Ba2LaNbO6 [C2/m], -2% biaxial strain in the (001) plane by PBE → volume 16.2 Å³/atom; vs expt.: unstrained Ba2LaNbO6 (C2/m): volume = 15.61 Å³/atom (300 K, diffraction)
EuBa5Ge6Si2 [No. 65] by PBE+U → lattice constant a 11.64 Å, lattice constant b 12.06 Å, lattice constant c 12.22 Å
AlLiSe2 [No. 160] by PBE → formation energy -0.97 eV/atom
Cd2PCl [No. 156] by PBEsol → volume 27.4 Å³/atom